First-principles data

PBE+D3(BJ) run on ordered GaTe0.5Se0.5 [P3m1, No. 156], 2D slab, 2 layers finished: cleavage energy = 0.32 J/m2
r2SCAN run on vacancy-ordered double perovskite Rb2WCl6 [Fm-3m, No. 225], neutral tungsten self-interstitial, 36-atom cell, from the pure elements finished: energy of formation = 3.56 eV
PBE run on (11-20)-oriented Ag1 Co1 surface [R-3m, No. 166], 5.4 Å film finished: magnetization M = 0.90 μB/atom
PBE run on ordered InAs0.5Sb0.5 [Pmn21, No. 31] finished: average volume per atom = 33.0 Å³/atom
PBEsol run on (110)-oriented O4 Si1 Ti1 surface [Imm2, No. 44], 14.6 Å film finished: computed minimum direct energy gap = 0.825 eV
r2SCAN run on NaBH4 [P42/nmc], (001) surface, 5.8 Å film finished: computed minimum direct energy gap = 6.601 eV
PW91 run on (100)-oriented Pb3 S2 Se1 surface [C2/m, No. 12], 19.3 Å film finished: computed band gap E_g = 0.45 eV
PET-OMAD-S (machine-learned potential) run on (100)-oriented ordered Ta0.5Nb0.5N surface [Imm2, No. 44], 7.3 Å film finished: surface energy per unit area = 2.97 J/m2
HSEsol run on Al2 In1 O6 Sc1 [R3, No. 146], neutral aluminum-on-scandium antisite, 40-atom cell finished: computed largest eigenvalue gap in the neighborhood of the Fermi level = 4.851 eV, computed electronic gap between occupied and empty levels = 4.851 eV
GLLB-SC run on (110)-oriented zinc blende CdSe surface [F-43m, No. 216], 6.5 Å film finished: computed band gap E_g = 2.78 eV; vs measured: bulk CdSe (sphalerite, F-43m): band gap 1.7 eV (300 K, direct)
PBEsol run on (110)-oriented zinc blende GaN surface [F-43m, No. 216], 11.1 Å film finished: surface energy per unit area = 1.95 J/m2
r2SCAN+rVV10 run on (100)-oriented anti-Ruddlesden-Popper Ca4P2O surface, 6.8 Å film finished: surface energy per unit area = 1.23 J/m2
LDA run on S2 W1 [P63/mmc, No. 194], 2D slab, 1 layer finished: electron affinity (EA) = 3.98 eV; vs measured: S2 W1 (R3m): electron affinity 3.62 eV (film, 1 layer, inverse photoemission with UPS)
PBEsol run on (11-20)-oriented As1 B1 Ga1 Sb1 surface [R3m, No. 160], 7.7 Å film finished: ionization potential = 4.89 eV
r2SCAN+D4 run on GaAl6P5As2 [R3m], neutral Al vacancy (site 3 of 6), 42-atom cell (remark: doubtful: the moment doesn't fit the electron count, so bands are partly filled on this k-mesh) finished: net spin magnetic moment per cell = 2.898 μB, maximum local spin moment = 0.333 μB
PBE run on Li4BaN2 [I41/amd] finished: min. optical phonon freq. at Γ (imag. as negative) = 55.77 cm⁻¹
r2SCAN run on (111)-oriented P1 Ru2 surface [Fm-3m, No. 225], 15.8 Å film finished: electronic density of states near the Fermi level (within about 0.2 eV) = 1.167 states/eV per atom
SevenNet-l3i5+D3(BJ) (machine-learned potential) run on ordered Ba0.75Ca0.25ZrO3 [P-42m, No. 111] finished: frequency of the highest optical mode at Γ in the computed cell = 792.8 cm⁻¹
PBE+D3(BJ) run on Cu1 O2 Sn1 [P4mm, No. 99], 2D slab, 2 layers (remark: doubtful) finished: E_vac − E_F = 4.88 eV
PW91 run on As2 Ga1 In2 Sb1 [P3m1, No. 156] finished: electronic density of states near the Fermi level (within about 0.4 eV) = 0.075 states/eV per atom
r2SCAN+D3(BJ) run on S4 Se2 Sn3 [P-1, No. 2] finished: CBM effective mass = 0.40 m0
PET-OMAD-S+D3(BJ) (machine-learned potential) run on Sn3SSe5 [Cm] finished: average volume per atom = 23.0 Å³/atom
PBEsol run on GeSi2N4 [P21/m], neutral N interstitial, 28-atom cell, from the pure elements finished: energy of formation = 4.80 eV
r2SCAN+D3(BJ) run on P2 Pb1 Sn1 [P3m1, No. 156] finished: average volume per atom = 30.5 Å³/atom